Formula & Symmetry & Method & Remark & Result & expt. \\
\hline
ScAu$_2$ & I4/mmm & revPBE+D3 & - & lattice constant a 3.488 Å; lattice constant c 8.697 Å & a = 3.508, c = 8.725 Å (MoSi2 type) \\
EuRu$_4$Sb$_{12}$ & Im$\bar{3}$ & DFT (LDA) & - & lattice constant a 9.207 Å & a = 9.288 Å (single crystal, 296 K, single-crystal X-ray diffraction) \\
orthorhombic GeS$_2$ & - & OFR2 & - & lattice constant a 11.669 Å; lattice constant b 22.515 Å; lattice constant c 7.039 Å & a = 11.66, b = 22.34, c = 6.86 Å (diffraction, on the paper's own axes) \\
Na$_2$SiO$_3$ & Cmc2$_1$ & DFT (LDA) & - & lattice constant a 10.376 Å; lattice constant b 5.986 Å; lattice constant c 4.726 Å & a = 10.43, b = 6.02, c = 4.81 Å (diffraction, on the paper's own axes) \\
D024 TiPd$_3$ & P6$_3$/mmc & OFR2 & - & lattice constant a 5.478 Å; lattice constant c 8.944 Å & a = 5.489, c = 8.964 Å (DO24) \\
fcc Cs & - & LAK & - & lattice constant a 7.792 Å & - \\
NaI & Fm-3m & vdW-DF-cx & - & lattice constant a 6.464 Å & a = 6.5 Å \\
Tl$_2$BiP$_2$S$_7$ & C2/c & B3LYP & it relaxed far from the starting structure & lattice constant a 24.211 Å; lattice constant b 7.007 Å; lattice constant c 20.071 Å; cell angle β 119.72 degrees & - \\
Pb$_3$BiV$_3$O$_{12}$ & Cc & DFT-PBEsol & - & lattice constant a 10.746 Å; lattice constant b 15.194 Å; lattice constant c 9.302 Å; cell angle β 125.29 degrees & - \\
Cr$_3$C$_2$ & Pnma & rVV10 & - & lattice constant a 5.517 Å; lattice constant b 2.805 Å; lattice constant c 11.530 Å & a = 5.53 Å (oP20, on the paper's own axes) \\
LaIn$_3$ & Pm$\bar{3}$m & r²SCANh & - & lattice constant a 4.760 Å & a = 4.732 Å \\
LBO (LiB3O5) & Pna21 & revPBE+D3 & - & lattice constant a 8.399 Å; lattice constant b 7.383 Å; lattice constant c 5.213 Å & a = 8.501, b = 7.404, c = 5.211 Å (198 K, diffraction, on the paper's own axes) \\
CsGdZnTe$_3$ & Cmcm & HSEsol & - & lattice constant a 4.405 Å; lattice constant b 16.752 Å; lattice constant c 11.676 Å & a = 4.416, b = 16.715, c = 11.699 Å (153 K, X-ray diffraction, on the paper's own axes) \\
cubic Na$_2$WO$_4$ & - & DFT-PBEsol & - & lattice constant a 9.120 Å & a = 9.13 Å (298 K, time-of-flight neutron powder diffraction) \\
GdPdBi & F$\bar{4}$3m & DFT-HSE06 & - & lattice constant a 6.723 Å & a = 6.691 Å (300 K, powder X-ray diffraction) \\
Ba4Cu3Ge20 & Pm-3n & rev-vdW-DF2 & - & lattice constant a 10.722 Å & a = 10.676 Å (diffraction) \\
Magnéli phase V$_5$O$_9$ & P$\bar{1}$ & r²SCAN+D4 & - & lattice constant a 5.470 Å; lattice constant b 6.966 Å; lattice constant c 8.345 Å; cell angle α 69.42 degrees; cell angle β 74.99 degrees; cell angle γ 70.62 degrees & a = 5.47 Å (four-circle X-ray diffraction, on the paper's own axes) \\
Ba2CoWO6 & Fm-3m & PBE0 & - & lattice constant a 8.106 Å & a = 8.103 Å (diffraction) \\
B2 ScPt & Pm$\bar{3}$m & DFT (LDA) & - & lattice constant a 3.229 Å & a = 3.27 Å (diffraction) \\
Bi$_2$I$_4$O$_{13}$ & P2$_1$2$_1$2$_1$ & BEEF-vdW & - & lattice constant a 5.977 Å; lattice constant b 12.611 Å; lattice constant c 17.330 Å & a = 5.683, b = 12.394, c = 16.849 Å (163 K, diffraction, on the paper's own axes) \\
kagome Fe$_3$Sn$_2$ & R$\bar{3}$m & rVV10 & - & lattice constant a 5.356 Å; lattice constant c 19.932 Å & a = 5.344, c = 19.845 Å (rhombohedral) \\
Co2TiSi & Fm-3m & B3LYP & - & lattice constant a 5.778 Å & a = 5.743 Å \\
LiBa$_4$Ta$_3$O$_{12}$ & P6$_3$mc & DFT-HSE06 & - & lattice constant a 5.791 Å; lattice constant c 19.136 Å & a = 5.802, c = 19.085 Å (8H perovskite) \\
A15 Ti$_3$Au & - & DFT-r2SCAN & - & lattice constant a 5.088 Å & a = 5.097 Å (A15) \\
Ag$_5$IO$_6$ & R$\bar{3}$c & r²SCAN+D4 & - & lattice constant a 5.867 Å; lattice constant c 32.483 Å & a = 5.937, c = 32.147 Å (diffraction) \\
B2 HfRu & Pm$\bar{3}$m & r²SCANh & - & lattice constant a 3.228 Å & a = 3.225 Å (diffraction) \\
NdGaO$_3$ & Pnma & AM05 & - & lattice constant a 5.544 Å; lattice constant b 7.711 Å; lattice constant c 5.408 Å & a = 5.498 Å (295 K, X-ray Bond method, on the paper's own axes) \\
Rh$_2$FeSn & I4/mmm & vdW-DF-cx & - & lattice constant a 4.091 Å; lattice constant c 7.024 Å & a = 4.15, c = 6.91 Å \\
chalcopyrite ZnGeP$_2$ & - & DFT-PBE & - & lattice constant a 5.500 Å; lattice constant c 10.842 Å & a = 5.465, c = 10.771 Å (chalcopyrite, 298 K) \\
TiMn2 & P63/mmc & DFT-PBE & - & lattice constant a 4.730 Å; lattice constant c 7.814 Å & a = 4.826, c = 7.924 Å (MgZn2 type (C14)) \\
1T-SnSe$_2$ & - & vdW-DF2 & - & lattice constant a 4.044 Å; lattice constant c 6.317 Å & a = 3.811, c = 6.136 Å (diffraction) \\
RbBO2 & R-3c & RPBE & - & lattice constant a 13.545 Å; lattice constant c 8.454 Å & a = 13.21, c = 7.78 Å \\